At the HSE06 level, trigonal SnB₂O₃F₂ [P31m] shows a calculated smallest direct gap of 6.020 eV and a hole mass (harmonic mean over directions) of 1.494 m_e.
According to r2SCAN, hexagonal Au-Ag-In compound Au₃Ag₂In [P6̄m2] has a lowest optical phonon at the zone centre (negative if imaginary) of 29.59 cm⁻¹.
According to r2SCAN+rVV10, tetragonal Y-Pd-Al compound YPdAl₅ [P4/mmm] has a formation energy of -0.5 eV per atom.
At the optB88-vdW level, tetragonal Sr-Cu-Zn compound SrCuZn [P4/nmm] shows a density of states within about 0.2 eV of the Fermi level of 0.579 states/eV per atom.
At the r2SCAN level, Hf2VAu [P4/mmm] (on the lattice of Ti2VAu) shows a mean distance to the nearest neighbour of 2.710 Å and a mean distance from the Hf site to its 14 nearest neighbours of 2.921 Å.
At the r2SCAN level, monoclinic Sr₂In₂O₅ (strontium indium oxide) [C2/m] shows a volume of 15 Å³ per atom. Experiment gives Sr2In2O5 (Ima2) a volume of 15.46 Å³/atom (diffraction).
At the PBEsol level, monoclinic Li₂YAlSe₂S₂ [C2] shows a lowest optical phonon at the zone centre (negative if imaginary) of 71.70 cm⁻¹.
According to HSE06, Sr3Ti2ZrO9 [P-3m1] has a formation energy of -3.3 eV per atom.
At the PBEsol level, ZrIn3 [Fmmm] shows a density of states within about 0.4 eV of the Fermi level of 0.389 states/eV per atom.
At the HSE06 level, tetragonal Au₃BiS₄ (gold bismuth sulfide) [I4̄2m] shows a volume of 24 Å³ per atom.
According to HISS, monoclinic Zr-V compound Zr₅V [C2/m] has a volume of 22 Å³ per atom.
At the HSE06 level, orthorhombic Nb-Pd compound NbPd₂ [Immm] shows a lowest optical phonon at the zone centre (negative if imaginary) of 135.6 cm⁻¹.
According to HSE06, Ca3Al [P-6m2] has a volume of 37 Å³ per atom.
At the r2SCAN+rVV10 level, orthorhombic Fe-Ga compound Fe₅Ga [Cmmm] (-0.8% (001) biaxial strain) shows a net magnetic moment of 2.2 μB per atom.
According to PBEsol, triclinic K₃ZnF₆ (potassium zinc fluoride) [P1̄] has a bulk modulus of 35 GPa.
According to r2SCAN+rVV10, orthorhombic SnO (tin oxide) [Pmn2₁] (applied [100]–[001] shear of +3.6%) has a mean distance to the nearest neighbour of 2.118 Å, a shortest distance from O to its first shell of neighbours of 2.118 Å and a longest distance from O to its first shell of neighbours of 2.133 Å.